Calculated properties

When MnCuYGe₂ (space group I-4m2) (+1.5% strain along [110], no Poisson relaxation) is calculated with r²SCAN+rVV10, the DOS near EF (about ±0.2 eV) is 0.398 states/eV per atom, the spin polarization around the Fermi energy is -36.13 %, the largest atomic spin magnetic moment is 3.651 μ_B, the E(ε) − E(0) is 2.020 meV/atom and the longitudinal stress in uniaxial tension (+) or compression (−) is 2.460 GPa.
We ran DFT-PBEsol on Mn₂Cd₂SeTe₃ (space group P3m1) (in the Cd₂Zn₂SeTe₃ lattice) and found that its DOS near EF (about ±0.2 eV) is 0.234 states/eV per atom, its spin polarization around the Fermi energy is -81.45 % and its largest atomic spin magnetic moment is 4.345 μ_B.
We ran hybrid DFT (HSE06) on LaAg2GeSi (space group I4mm) (-1.2% biaxial strain in the (001) plane) and found that its DOS near EF (about ±0.2 eV) is 0.186 states/eV per atom, its E(ε) − E(0) is 3.026 meV/atom and its mean in-plane normal stress in the tension-positive convention is -2.065 GPa.
We ran r²SCAN+rVV10 on PdMg₂ (space group P-3m1) and found that its DOS near EF (about ±0.2 eV) is 0.340 states/eV per atom.
When Cu₅Ag (space group Cmmm) is calculated with DFT (r2SCAN), the DOS near EF (about ±0.2 eV) is 0.290 states/eV per atom.
When Mo2RuNi (space group Pmmm) is calculated with TM, the DOS near EF (about ±0.2 eV) is 0.935 states/eV per atom and the avg. Fermi velocity vF is 3.535 10⁵ m/s.
When MoTa₂N₃ (space group R32) (+2% uniaxial deformation along [0001]) is calculated with HISS, the DOS near EF (about ±0.2 eV) is 0.319 states/eV per atom, the E(ε) − E(0) is 10.16 meV/atom and the longitudinal stress in uniaxial tension (+) or compression (−) is 15.41 GPa.
We ran DFT (r2SCAN) on ZnAu₂CaSr (space group Imm2) and found that its DOS near EF (about ±0.2 eV) is 0.418 states/eV per atom.
When AgGeSb (space group P6₃mc) is calculated with DFT-PBEsol (remark: doubtful), the DOS near EF (about ±0.2 eV) is 0.472 states/eV per atom.
When VF₃ (space group Pm-3m) is calculated with r²SCAN+SOC, the DOS near EF (about ±0.2 eV) is 0.744 states/eV per atom, the largest atomic spin magnetic moment is 1.888 μ_B and the largest orbital moment magnitude on any atom is 0.049 μ_B.
When CoWP2 (space group P63/mmc) is calculated with SOGGA, the DOS near EF (about ±0.2 eV) is 0.463 states/eV per atom.
We ran optB88-vdW on TiSnS3Se (space group Cm) and found that its DOS near EF (about ±0.2 eV) is 0.221 states/eV per atom.
When ordered Si₀.₅Ge₀.₁₂₅Sn₀.₃₇₅ (space group Cmm2) is calculated with v2-sregTM, the DOS near EF (about ±0.2 eV) is 0.024 states/eV per atom.
When TaN (space group P-62m) is calculated with hybrid DFT (HSE06), the DOS near EF (about ±0.2 eV) is 0.067 states/eV per atom.
When Pt₂CaSrGe₆ (space group Amm2) (in the BaSrPt₂Ge₆ lattice) is calculated with HISS, the DOS near EF (about ±0.2 eV) is 0.277 states/eV per atom.
When PdMn7 (space group Fm-3m) (-3% biaxial strain in the (001) plane) is calculated with MVS (remark: doubtful), the DOS near EF (about ±0.2 eV) is 1.223 states/eV per atom, the spin polarization around the Fermi energy is 20.21 % and the largest atomic spin magnetic moment is 3.235 μ_B.
We ran DFT-PBEsol on PdBaAs₂ (space group Cmcm) (in the BaPdSb₂ lattice) and found that its DOS near EF (about ±0.2 eV) is 0.435 states/eV per atom.
When hcp Co (space group P6₃/mmc) (+2% uniaxial deformation along [1-100]) is calculated with mBEEF, the DOS near EF (about ±0.2 eV) is 0.802 states/eV per atom, the spin polarization around the Fermi energy is -68.84 %, the largest atomic spin magnetic moment is 1.773 μ_B, the E(ε) − E(0) is 1.782 meV/atom and the longitudinal stress in uniaxial tension (+) or compression (−) is 3.993 GPa. As measured, unstrained Co (P63/mmc) has an ordered moment of 1.71 μB (powder, for Co).
We ran r²SCAN+SOC on In3Sb2 (space group P-3m1) and found that its DOS near EF (about ±0.2 eV) is 0.341 states/eV per atom.
We ran DFT (LDA) on Zn₂CuRu (space group P4/mmm) and found that its DOS near EF (about ±0.2 eV) is 0.382 states/eV per atom and its avg. Fermi velocity vF is 4.762 10⁵ m/s.
We ran HSE12s on AlIn₂NSb₂ (space group P3m1) (external pressure of 4 GPa) and found that its DOS near EF (about ±0.2 eV) is 0.109 states/eV per atom.
When Co₂MoNb₂Ta (space group Fmm2) is calculated with GAM, the DOS near EF (about ±0.2 eV) is 0.972 states/eV per atom.
When V₂ZrC₂ (space group R-3m) is calculated with DFT-PBEsol, the DOS near EF (about ±0.2 eV) is 0.434 states/eV per atom, the arithmetic mean of the Voigt and Reuss shear moduli is 110.4 GPa, the Young's modulus (Voigt–Reuss–Hill average) is 283.3 GPa, the c11 is 402.3 GPa, the c12 is 112.0 GPa and the c13 is 130.2 GPa.
We ran MS2 on Mg₂TeF₂ (space group I4/mmm) and found that its DOS near EF (about ±0.2 eV) is 0.121 states/eV per atom.